Computed values

According to r2SCAN, HfRe₂ [P6₃/mmc] has an atomic volume of 17 Å³/atom.
At the r2SCAN level, WMoPt2 [Pmm2] shows an atomic volume of 15 Å³/atom.
According to r2SCAN+rVV10, Y₂BiSb [I4₁/amd] has an atomic volume of 30 Å³/atom.
According to r2SCAN+U, CaUGe₂O₇ [C2] has an atomic volume of 15 Å³/atom.
At the r2SCAN level, Zr₃CTe₃ [P2₁/m] shows an atomic volume of 23 Å³/atom.
According to r2SCAN, Hf₂ZrPd₄As₄ [Pm] has an atomic volume of 18 Å³/atom.
According to r2SCAN+rVV10, C21H25NO6 [P1] has an atomic volume of 9 Å³/atom.
According to r2SCAN, Y₁₂Cu₅Bi [Immm] has an atomic volume of 26 Å³/atom.
According to r2SCAN, Mg₃HfPt₁₂ [P4/mmm] has an atomic volume of 15 Å³/atom.
According to r2SCAN, Hf₄CN [I4₁md] has an atomic volume of 16 Å³/atom.
At the r2SCAN+rVV10 level, MnPd₂O₆ [P3̄1m] shows an atomic volume of 11 Å³/atom.
At the r2SCAN+rVV10 level, K2CaCu2Cl6 [C2/m] shows an atomic volume of 26 Å³/atom.
At the r2SCAN level, Zr4AuC2Sb [P-6m2] shows an atomic volume of 17 Å³/atom.
According to r2SCAN, Zr₄Ni₂Ga₅ [P2/m] has an atomic volume of 17 Å³/atom.
At the r2SCAN+rVV10 level, technetium dibromide [C2/m] shows an atomic volume of 27 Å³/atom.
According to r2SCAN+rVV10, AgAuTe₂S₂ [P2/c] has an atomic volume of 24 Å³/atom.
According to r2SCAN, Cu₆Zn₂Ge [P1̄] has an atomic volume of 12 Å³/atom.
At the r2SCAN level, hP12-WB2 [P63/mmc] shows an atomic volume of 9 Å³/atom. When WB2 (P63/mmc) is measured, the volume is 8.91 Å³/atom (diffraction).
According to r2SCAN, Ni5CoSe8 [F-43m] has an atomic volume of 18 Å³/atom.
At the r2SCAN level, Ti4NiIr [P4/mmm] shows an atomic volume of 15 Å³/atom.
At the r2SCAN+rVV10 level, Cs3Rb2Br5 [C2/m] shows an atomic volume of 44 Å³/atom.
According to r2SCAN+rVV10, Sr3ScAs3 [Cmce] has an atomic volume of 30 Å³/atom.
According to r2SCAN, RbReO3S [P21/c] has an atomic volume of 22 Å³/atom. When it is measured, the volume is 21.66 Å³/atom (diffraction).
According to r2SCAN+U, CuZn2SeO6 [C2/c] has an atomic volume of 11 Å³/atom.